First-principles data

We ran DFT (PBE) on Y3LuN4 (Pm-3m) and found that its mean atomic volume is 14 Å3/atom.
We ran DFT (PBEsol) on ferroelectric sodium nitrite and found that its mean atomic volume is 14 Å3/atom. Experiment gives it a volume of 13.92 Å³/atom (diffraction).
We ran PBE+D3(BJ) on TaMoSe4 (No. 8) and found that its mean atomic volume is 20 Å3/atom.
When CaZn2AsSb (No. 156) is calculated with MACE-MPA-0 (machine-learned potential), the mean atomic volume is 24 Å3/atom.